Calculated properties

r²SCAN predicts that Pd2AgCu2In (P-6m2) has a volume of 15.2 Å³/atom.
HSE06 gives CuNbO3 (C2/m) (+4.5% uniaxial strain along [100]) a calculated smallest direct gap of 2.401 eV, an energy relative to the unstrained cell of 7.013 meV/atom and a uniaxial stress, positive in tension of 3.953 GPa. When unstrained CuNbO3 (C2/m) is measured, the smallest direct gap is 2.09 eV (powder, diffuse reflectance).
MACE-MPA-0 (machine-learned potential) predicts that Mn2Pt3Ni2 (Cm) has a formation energy of -0.17 eV/atom.
PBEsol+DMFT gives CrMn2Pd (Fm-3m) a largest lasting moment of a d shell in the paramagnet of 3.512 μB and a largest instantaneous moment of a d shell of 3.674 μB.
PET-OMat-S (machine-learned potential) predicts that Ag2CuIn2 (C2/m) has a volume of 18.9 Å³/atom.
PBEsol predicts that V2CrCo9 (P4/mmm) has a volume of 10.3 Å³/atom.
PBEsol+D3(BJ) predicts that In2Ga4SeS5 (Cm) (+5.4% shear strain between [010] and [100]) has a hole mass (harmonic mean over directions) of 0.318 m_e.
PBEsol predicts that B20 PtAl (P2_13) (-1.6% uniaxial strain along [001]) has a volume of 14.4 Å³/atom.
LDA gives PtNb2S6 (C2/m) a calculated band gap of 0.00 eV.
MACE-MPA-0 (machine-learned potential) predicts that Hf4Si2AsS (P-6m2) has a volume of 19.0 Å³/atom.
HSEsol gives Zn3Ga2Se6 (R3) (+2% biaxial strain in the (10-10) plane) a calculated smallest direct gap of 2.020 eV.
HSE06 gives BaPb2Ag3O6 (C2/m) a density of states within about 0.4 eV of the Fermi level of 0.148 states/eV per atom.